Computed values

monoclinic Cu$_{2}$ZnIn$_{2}$S$_{5}$ (Cm, #8) / SevenNet-0 (machine-learned potential) / volume: 21.4 Å³/atom
triclinic H$_{3}$F$_{2}$ (P1, #1), at 3 gigapascals / rVV10 / volume: 8.5 Å³/atom
LuBO3 (Pmmn) / HSE06 / calculated band gap: 5.68 eV
monoclinic CsClF$_{2}$ (C2/m, #12) / PBEsol / bulk modulus: 11 GPa
hexagonal Zr$_{2}$CAs (P6$_{3}$/mmc, #194) / LAK / energy of formation: -1.05 eV/atom
orthorhombic PbCd$_{4}$Se$_{5}$ (Imm2, #44) / r2SCAN (remark: without LO-TO splitting) / top optical phonon: 186 cm-1
tetragonal BaPdInSi$_{2}$ (I4mm, #107) / SG4 / energy of formation: -0.51 eV/atom
tetragonal Zn$_{6}$SeTe$_{5}$ (P-4m2, #115) / PBEsol / density: 5.699 g/cm³ / mean distance to the nearest neighbour: 2.587 Å / lattice constant a: 4.247 Å / lattice constant c: 17.92 Å / mean distance from the Zn site to its 4 nearest neighbours: 2.597 Å
rhombohedral Y$_{2}$CoNiSe$_{6}$ (R-3, #148) / HSE06 / calculated band gap: 0.00 eV
Ba2GeS4 (Ama2) / HSE06 (remark: doubtful: it includes the strain energy of another functional's geometry) / energy of formation: -1.61 eV/atom
CdHg2Zn2Se5 (R3m), +2.4% biaxial strain in the (0001) plane / r2SCAN / lattice constant a: 4.305 Å / lattice constant c: 51.13 Å / density: 6.309 g/cm³ / mean distance to the nearest neighbour: 2.564 Å / shortest distance from Se to its first shell of neighbours: 2.445 Å / longest distance from Se to its first shell of neighbours: 2.669 Å
triclinic LiOsCl$_{6}$ (P-1, #2) / r2SCAN / net moment: 0.00 μB/atom
tetragonal ordered Ba$_{1.5}$Ca$_{0.5}$Mg (P4/mmm, #123) / PBEsol+U+SOC / density of states within about 0.4 eV of the Fermi level: 1.157 states/eV per atom
trigonal Zr$_{2}$SnPtSe$_{8}$ (P3m1, #156), +2% biaxial strain parallel to (0001) / r2SCAN+D3(BJ) / strain normal to the (0001) plane: -1.713 %
tetragonal InGeS (P4/nmm, #129) / PBEsol / energy of formation: -0.11 eV/atom
monoclinic PS (C2/c, #15), at 4 gigapascals / HSE06+D3 / volume: 19.5 Å³/atom; vs measured: PS (C2/c) at ambient pressure: volume = 23.57 Å³/atom (diffraction)
rhombohedral ZrS$_{2}$ (zirconium disulfide) (R-3m, #166), -1% biaxial strain parallel to (0001) / HSE06+D3(BJ) / calculated band gap: 1.56 eV; vs measured: unstrained ZrS2 (phase not stated): band gap = 1.68 eV (single crystal, 298 K, indirect, E perpendicular to c, optical transmission)
Ti2MoAl5 (I4/mmm) / r2SCAN / energy of formation: -0.35 eV/atom
monoclinic InGa$_{2}$Al$_{2}$P$_{3}$Sb$_{2}$ (Cm, #8) / PBEsol / highest zone-centre vibration of the computed cell: 404.1 cm⁻¹ / energy of mixing from Ga3Al2P3Sb2 and In3Al2P3Sb2 in the Imm2 structure: 9.961 meV/atom
hexagonal ZrCuSn (P6$_{3}$mc, #186), +0.5% biaxial strain parallel to (0001) / PBEsol / lowest optical phonon at the zone centre (negative if imaginary): 91.01 cm⁻¹
zinc-blende mercury telluride, -3% biaxial strain parallel to (001) / MACE-MPA-0 (machine-learned potential) / volume: 36.2 Å³/atom; vs measured: unstrained HgTe (F-43m): volume = 33.50 Å³/atom (diffraction)
orthorhombic InAl$_{2}$P$_{3}$ (Imm2, #44), at 1 gigapascals / r2SCAN / calculated smallest direct gap: 1.939 eV
monoclinic Ga$_{2}$InN$_{2}$Sb (Cm, #8) / PBEsol / lowest optical phonon at the zone centre (negative if imaginary): 68.63 cm⁻¹
orthorhombic BaYAgTe$_{3}$ (Cmcm, #63) / r2SCAN / lattice constant a: 4.531 Å / lattice constant b: 15.11 Å / lattice constant c: 11.50 Å / density: 6.048 g/cm³ / mean distance to the nearest neighbour: 2.966 Å; vs measured: a = 4.477, b = 14.856, c = 11.336 Å (diffraction, on the paper's own axes)